{"compound": "CeB6", "space_group": "Pm-3m", "method": "r2SCAN+D3", "remark": "in its own antiferromagnetic order", "total magnetic moment per atom [μB per atom]": 0.0}
{"compound": "scheelite-type PWO", "space_group": "I4₁/a", "method": "revPBE", "unit cell dimension a [angstrom]": 5.591, "lattice constant c [angstrom]": 12.489, "lab value": "a = 5.5, c = 12.12 Å (scheelite, single crystal, X-ray diffraction)"}
{"compound": "P₂S₆Sn", "space_group": "R3", "method": "vdW-DF2", "formation energy from the elements [eV/atom]": -0.3}
{"compound": "buetschliite (C₂CaK₂O₆)", "method": "revPBE+D3", "unit cell dimension a [angstrom]": 5.439, "lattice constant c [angstrom]": 18.141, "lab value": "a = 5.387, c = 18.16 Å (diffraction)"}